According to r²SCANh, CaSn3S4 in R3, no. 146 has a volume of 26 Å³/atom.
At the r²SCAN+rVV10 level, a (001)-oriented Sc2SnSbTe2 surface in P-4m2, no. 115 shows a surface energy of 0.6 J/m2.
At the DFT (r2SCAN) level, Fe2P-type Mn2P shows a volume of 12 Å³/atom. Measurements on it find a volume of 12.26 Å³/atom (diffraction).
At the r²SCAN+U level, Cu2HgO2 in P4_12_12, no. 92 shows a bulk modulus of 61 GPa.
At the r²SCANh level, Li2In2AlGe2As in Imm2, no. 44 shows a calculated band gap of 0.9 eV.
According to hybrid DFT (HSE06), Na2MgH4 in I4/mmm, no. 139 has a calculated band gap of 4.5 eV.
At the DFT (r2SCAN) level, Mg3BN3 in P4/mmm, no. 123 shows a lattice thermal conductivity in its best direction at 300 K by the Boltzmann equation in r2SCAN of 17.41 W/(m K).
At the r²SCAN+rVV10 level, Cs2PtC18H18Br6 in P-3m1, no. 164 shows a density of 3.57 g/cm³ and a cohesive energy of 4.72 eV/atom.
According to DFT (r2SCAN), YIr2O6 in P-31m, no. 162 has a magnetic moment of 0.0 μB/atom.
According to derived from AMSET without the carriers' screening of phonons (r²SCAN's bands fitted to HSE06's, with spin-orbit coupling), and from the phonons' Boltzmann equation (r²SCAN+rVV10), CuIn3Se5 in P1, no. 1 has a peak figure of merit with electrons at 600 K for the lattice scaled from 300 K of 0.19.
According to DFT (r2SCAN), SrY5P2S4 in P-3m1, no. 164 has a least plasma energy over polarisations of 0.95 eV, a ratio of the second-greatest to the greatest of the three principal plasma energies of 1, a share of sunlight that a flat surface absorbs of 47 %, a transmittance of daylight through a film 10 nm thick of 89 %, a plasmonic quality −ε1/ε2 at 633 nm of 0.00 and a reflectance at 633 nm of 16 %.
At the phonons alone in r²SCAN, at 300 K level, Sr4O3 in R-3m, no. 166 (spin-orbit: if heavy) shows a phonon-limited resistivity at 300 K in r2SCAN, with any correction for spin-orbit coupling of 60.39 μΩ cm and a mean free path of electrons at 300 K in r2SCAN, with any correction for spin-orbit coupling of 11.9 nm.
According to DFT (r2SCAN), Ag3In8Ga in P422, no. 89 has a volume of 23 Å³/atom.
According to DFT (r2SCAN), Mg2CdAs2 in I4_1/acd, no. 142 has a bulk modulus of 53 GPa.
According to DFT (r2SCAN), Li2La2Y4Ga in I4/mmm has a bulk modulus of 32 GPa.
At the r²SCAN+rVV10 level, the (211) surface of AgIn in Pm-3m shows a work function of 4.3 eV.